InGaAlAs3 (Cm) was studied in DFT-PBEsol, where its V/N equals 24.5 Å³ per atom. Within PET-OMAD-S (machine-learned potential), a nanosheet of MgCdCl4 is found to have a minimum optical phonon frequency ω<sub>min</sub> at the Γ point (imaginary modes negative) of 67.94 cm⁻¹. Na2ZnMnF7 (Imma) was studied in PBE+U, where its lattice parameter a equals 7.232 Å, its unit cell dimension b equals 10.50 Å and its c-axis length equals 7.740 Å. Within DFT-PBEsol, LaGaO3 (Imma) (+1.5% biaxial strain in the (010) plane) is found to have a computed bandgap energy of 3.30 eV. In experiments on unstrained LaGaO3 (Pnma), the band gap is 4.4 eV. the Mn-Fe-Co compound MnFeCo<sub>2</sub> (P2/m) (+2% uniaxial strain along [100]) was studied in MEAM (force field), where its V/N equals 11.5 Å³ per atom. Within DFT-PBE, zirconium niobium nitride (ZrNbN<sub>2</sub>) (P4/mmm) (-3.6% biaxial strain in the (110) plane) is found to have a lattice parameter a of 3.153 Å, a c-axis length of 4.353 Å, a mass density of 8.150 g/cm³, an average nearest-neighbour interatomic distance of 2.170 Å, a shortest N nearest-neighbour distance of 2.170 Å and a longest N bond length in the first coordination shell of 2.288 Å. Within DFT-HSE06, barium bismuth niobium oxide (Ba<sub>2</sub>BiNbO<sub>6</sub>) (Fm-3m) is found to have a computed E<sub>g</sub>^dir of 3.272 eV. In experiments on Ba2BiNbO6 (double perovskite, R-3), the smallest direct gap is 3.24 eV (film, UV-vis transmission and reflection). tantalum niobium nitride (TaNbN<sub>2</sub>) (Pmmn) was studied in WC (remark: doubtful: it includes the strain energy of another functional's geometry), where its E<sub>form</sub> equals -1.13 eV per atom. Within DFT-PBEsol, ScMnBC (P4mm) is found to have a net spin moment of 0.31 μ_B/atom. Within MACE-MPA-0 (machine-learned potential), silver tungsten oxide (AgWO<sub>3</sub>) (Pm-3m) (remark: without LO-TO splitting) is found to have a highest optical phonon frequency at Γ of 443 cm⁻¹. AlBC (P-6m2) was studied in DFT-PBEsol, where its mean density of states in a window of roughly ±0.2 eV centred on E<sub>F</sub> equals 0.183 states/eV per atom and its average v<sub>F</sub> equals 10.10 10⁵ m/s. Within DFT-PBEsol, Zn<sub>6</sub>S<sub>3</sub>SeTe<sub>2</sub> (Pmm2) is found to have a V/N of 22.5 Å³ per atom. CuAu-ordered InGaSb<sub>2</sub> (P-4m2) (+2% uniaxial strain along [110]) was studied in DFT-PBE, where its minimum optical phonon frequency ω<sub>min</sub> at the Γ point (imaginary modes negative) equals 43.64 cm⁻¹. Within DFT-r2SCAN, sodium lutetium sulfide (NaLuS<sub>2</sub>) (R-3m) is found to have a directional harmonic mean hole mass ⟨1/m<sub>h</sub>*⟩⁻¹ of 0.527 m_0. yttrium scandium indium nitride (YSc<sub>2</sub>InN<sub>4</sub>) (P2/m) (-1% uniaxial strain along [001]) was studied in DFT-PBE, where its V/N equals 12.7 Å³ per atom. gold sulfide (Au<sub>8</sub>S) (F-43m) (at 6 GPa) was studied in DFT-r2SCAN, where its lattice parameter a equals 8.784 Å, its mass density equals 15.76 g/cm³, its average nearest-neighbour interatomic distance equals 2.582 Å, its shortest Au nearest-neighbour distance equals 2.190 Å, its longest Au bond length in the first coordination shell equals 3.141 Å and its volume strain ε<sub>V</sub> equals -4.934 %.